Computed values

Al4PSb2As (Pmm2), at 4 GPa by LDA -> calculated minimum direct band gap 0.559 eV
Sc2Ge2Te5 (P-3m1) by rev-vdW-DF2 -> lattice constant a 4.169 Å, length of lattice vector c 17.07 Å, density ρ 5.645 g/cc, mean nearest-neighbor separation 2.915 Å
Cr3KO8 (C2/m), +2% uniaxial strain along [001], other dimensions held by PBE (remark: doubtful) -> m_h* (harmonic average over directions) 2.601 m0
lithium ditungstate (P-1), +2% biaxial strain in the (001) plane by PBEsol -> calculated minimum direct band gap 3.612 eV; vs experimental value: unstrained Li2W2O7 (P-1): band gap = 4.03 eV (powder, UV-Vis diffuse reflectance)
Ti2HfPb3S9 (Cmmm) by LAK -> calculated minimum direct band gap 0.773 eV
boron nitride (P-6m2), started as P-6m2 by PBE0@PBE -> calculated minimum direct band gap 6.525 eV; vs experimental value: BN (hexagonal (layered), P63/mmc): smallest direct gap = 6.42 eV (film, 300 K, photocurrent excitation spectroscopy)
GaAlN2 (P3m1) by PBE (remark: doubtful: it includes the strain energy of another functional's geometry) -> E_form -0.84 eV/atom
1T-hafnium(IV) selenide by r2SCAN+rVV10 -> mean atomic volume 25.2 Å³/atom
L12 Zn3Nb by LDA -> compression modulus 161 GPa
Cd3Ba3SiGe2 (R32), on the lattice of Ba3Al3SiGe2 by PBE -> mean nearest-neighbor separation 2.864 Å, average nearest-neighbor distance at the 3-coordinate Cd site 2.517 Å
antimony tritelluride (R-3m) by PET-OMat-S+D3(BJ) (machine-learned potential) -> compression modulus 25 GPa; vs experimental value: bulk modulus = 36.1 GPa (alpha, rhombohedral, powder, equation of state from earlier experiments)
InSc2Y2N5 (R3m), -1.5% biaxial strain in the (11-20) plane by AM05 -> m_h* (harmonic average over directions) 0.416 m0, strain energy 7.176 meV per atom, average in-plane normal stress (+ tensile, − compressive) -6.133 GPa
GaIn5N6 (P3m1), -1% uniaxial strain along [11-20] by PBEsol -> mean atomic volume 14.8 Å³/atom
NiO, sheet, on the lattice of SnO by MACE-MPA-0 (machine-learned potential) -> maximum phonon frequency at Γ (simulation cell) 370.6 cm⁻¹
hcp Re (P63/mmc) by r²SCAN -> mean atomic volume 14.7 Å³/atom; vs experimental value: volume = 14.71 Å³/atom (diffraction)
Ge2Si (I-4m2), -1% biaxial strain in the (001) plane by MACE-MPA-0 (machine-learned potential) -> strain energy 1.676 meV per atom, average in-plane normal stress (+ tensile, − compressive) -1.215 GPa